## BiRuSc2O6 (R3)
SevenNet-l3i5 (machine-learned potential) results
remark: without LO-TO splitting
highest optical phonon frequency at Γ: 553 cm-1

## AlB2-type ScB2, [1-100] axis strained by -1.5%, remaining dimensions unchanged
PBE results
remark: without LO-TO splitting
highest optical phonon frequency at Γ: 818 cm-1

## t-ZrO2, under uniaxial strain of +2% in the [110] direction
PBEsol results
remark: without LO-TO splitting
highest optical phonon frequency at Γ: 636 cm-1
lab value: unstrained ZrO2 (tetragonal, P42/nmc): highest zone-centre phonon 648 cm⁻¹ (powder, Raman spectroscopy)

## MoSi2-type AlAu2 (I4/mmm)
r2SCAN results
remark: without LO-TO splitting
highest optical phonon frequency at Γ: 194 cm-1

## ordered Sn0.5Si0.5C (P-4m2), +1.6% biaxial strain parallel to (001)
PBE results
remark: without LO-TO splitting
highest optical phonon frequency at Γ: 667 cm-1

## hexagonal WN (P-6m2), pressurized to 8 GPa
PET-MAD-S 1.6 (machine-learned potential) results
remark: without LO-TO splitting
highest optical phonon frequency at Γ: 464 cm-1

## ordered In0.75Ga0.25 (Cmmm), pressurized to 1 GPa
PET-OMat-S (machine-learned potential) results
remark: without LO-TO splitting
highest optical phonon frequency at Γ: 125 cm-1

## CdCu3S2Se2 (P3m1)
PET-OMAD-S (machine-learned potential) results
remark: without LO-TO splitting
highest optical phonon frequency at Γ: 313 cm-1

## zinc-blende ZnS (F-43m)
PBE results
remark: without LO-TO splitting
highest optical phonon frequency at Γ: 261 cm-1
lab value: highest zone-centre phonon 277.5 cm⁻¹ (16 K, Raman scattering)

## PdCoNi6 (R-3m)
SevenNet-l3i5 (machine-learned potential) results
remark: without LO-TO splitting
highest optical phonon frequency at Γ: 249 cm-1

## ordered Ge0.5Si0.5O2 (Cmmm), (001)-plane biaxial strain: +3%, cell clamped out of plane
LDA results
remark: without LO-TO splitting
highest optical phonon frequency at Γ: 822 cm-1

## B2 RuAl (Pm-3m), under uniaxial strain of +1.6% in the [001] direction
PBEsol results
remark: without LO-TO splitting
highest optical phonon frequency at Γ: 322 cm-1